Calculated properties

β-LiGaO$_{2}$ (geometry optimized at the r²SCAN-D4 level) was studied in r2SCAN (remark: of the electrons alone, at long wavelengths), where its optical refractive index equals 1.76 and its birefringence equals 0.0313. When it is measured, the refractive index is 1.7311 (single crystal, at 620 nm, least principal value).

orthorhombic Sb2Se3 [Pnma] (on the r2SCAN+rVV10 structure) was studied in diffusion Monte Carlo, where its atomisation energy per atom equals 2.83 eV/atom. As measured, it has a cohesive energy of 2.82 eV per atom (heats of formation).

Within PBE+D3, V$_{2}$AlC MAX phase is found to have a bulk modulus of 189 GPa. Experiment gives V2AlC (P63/mmc) a bulk modulus of 152 GPa (polycrystal, ultrasonic speeds of sound).

Within BEEF-vdW, B2 CoAl [Pm-3m] is found to have a bulk modulus of 178 GPa. In experiments on CoAl (Pm-3m), the bulk modulus is 162 GPa (CsCl type).

cubic TlMnCl$_{3}$ was studied in r2SCAN+U+rVV10, where its bulk modulus equals 42 GPa.

yellow-phase CsPbI$_{3}$ was studied in r2SCAN-L, where its ΔH$_{f}$ equals -1.17 eV/atom. In the lab, it shows a formation enthalpy of -1.117 eV/atom (solution calorimetry in DMSO).

rocksalt CaS [Fm-3m, No. 225] was studied in HSE06+D3 (remark: without LO-TO splitting), where its highest-frequency Γ mode without LO–TO splitting equals 249 1/cm. Experimentally, it has a highest zone-centre phonon of 229 cm⁻¹ (single crystal, infrared reflection).

Within HSE06+D3, Ba$_{2}$Cu$_{3}$O$_{4}$Cl$_{2}$ [I4/mmm, No. 139] is found to have a ΔH$_{f}$ of -1.71 eV/atom.

rhombohedral B$_{4}$C [R-3m, No. 166] was studied in r2SCAN, Reuss's bound at 300 K, where its bulk modulus equals 225 GPa. As measured, it has a bulk modulus of 253.7 GPa (298 K).

SrAuSi$_{3}$ [I4mm, No. 107] was studied in r2SCANh, where its ΔH$_{f}$ equals -0.37 eV/atom.

Within PBE+D3, NaAlGe [P4/nmm, No. 129] is found to have an a-axis lattice constant of 4.118 Å and a c lattice constant of 7.275 Å. Experiment gives it a = 4.163, c = 7.415 Å (anti-PbFCl type, tetragonal, XRD).

Within r2SCAN+D3, WOCl$_{4}$ [I4, No. 79] (remark: D3 may have made this false) is found to have a V/N of 23.5 Å³/atom. Measurements on it find a volume of 23.94 Å³/atom (diffraction).